r2SCAN predicts that Sc2PdCu2 [I4/mmm, tetragonal] has a V/N of 16.1 Å³/atom.
r2SCAN gives Ir2Co3PtAl2 [Pmmm, orthorhombic] (remark: doubtful) a V/N of 13.2 Å³/atom.
MACE-MPA-0 (machine-learned potential) gives In2Te [Cmcm, orthorhombic] a V/N of 32.0 Å³/atom.
PET-OMAD-S (machine-learned potential) predicts that Y5RuCu4 [P4/mmm] has a V/N of 19.9 Å³/atom.
r2SCAN gives Ga4Al2PSb2As3 [P1, triclinic] a V/N of 24.3 Å³/atom.
MACE-MPA-0 (machine-learned potential) gives BiTeS2O [P4/nmm, tetragonal] a V/N of 21.9 Å³/atom.
PBEsol gives ZnMoO4 [C2/c, monoclinic] a V/N of 11.3 Å³/atom. When ZnMoO4 (P-1) is measured, the volume is 14.27 Å³/atom (diffraction).
PET-OMat-S (machine-learned potential) gives Nb8CuNi3Al12 [R-3m] a V/N of 15.1 Å³/atom.
PBEsol predicts that HfPtCd [P2_1/m, monoclinic] has a V/N of 18.2 Å³/atom.
PBEsol gives VWCr2 [Fm-3m] a V/N of 12.7 Å³/atom.
r2SCAN predicts that BaSF [C2/m, monoclinic] has a V/N of 22.8 Å³/atom. Measurements on it find a volume of 22.68 Å³/atom (293 K, diffraction).
PET-OMat-S (machine-learned potential) gives Cd6S2SeTe3 [Cm, monoclinic] a V/N of 31.6 Å³/atom.
r2SCAN predicts that ZnPb3Si2 [Pn-3m] has a V/N of 26.9 Å³/atom.
SG4 predicts that Ag3In2GaSe6 [C2/m, monoclinic] has a V/N of 20.9 Å³/atom.
PBEsol predicts that Co2Ni7PtPd2 [I4mm, tetragonal] has a V/N of 11.6 Å³/atom.
PBEsol gives CrIr4 [I4/m] a V/N of 13.5 Å³/atom.
PBEsol gives ordered Mg0.5Hg0.5S [Cm, monoclinic] a V/N of 23.9 Å³/atom.
r2SCAN+SOC gives Ba2SrAg [Pnma] a V/N of 47.8 Å³/atom.
rev-vdW-DF2 predicts that AlGaGe2S6 [P312] has a V/N of 20.6 Å³/atom.
HSE06 gives Cd4HgSeTe4 [Cm] a V/N of 34.0 Å³/atom.
MACE-MPA-0 (machine-learned potential) gives MnReIr8 [P4/m, tetragonal] a V/N of 14.3 Å³/atom.
r2SCAN+D3(BJ) predicts that ordered GaSe0.5S0.5 [P2/m, monoclinic] has a V/N of 23.1 Å³/atom.
PBEsol gives PdFeCu3Ni2 [P1, triclinic] a V/N of 11.6 Å³/atom.
HSE06 predicts that ordered Mg0.5Cd0.5S [P-4m2, tetragonal] has a V/N of 24.1 Å³/atom.
PET-OMAD-S (machine-learned potential) predicts that W5Al6 [Cmmm, orthorhombic] has a V/N of 15.0 Å³/atom.
PET-MAD-S 1.6 (machine-learned potential) predicts that Ag2AlF5 [Immm, orthorhombic] has a V/N of 12.9 Å³/atom.
HSE06 predicts that SrScAgSeTe2 [Cmcm] has a V/N of 27.3 Å³/atom.
PBEsol gives ordered Mg0.5Zn0.5S0.75Te0.25 [Cm, monoclinic] a V/N of 22.9 Å³/atom.
r2SCAN predicts that TiCuGeSi [P4/nmm, tetragonal] has a V/N of 14.2 Å³/atom.
PBEsol gives ScFeGe [I4/mmm, tetragonal] a V/N of 15.6 Å³/atom.
BEEF-vdW gives ordered Cd0.25Zn0.75S0.25Te0.75 [Amm2, orthorhombic] a V/N of 29.2 Å³/atom.
HSE12s gives BeZnCuGaS4 [I-4] a V/N of 17.9 Å³/atom.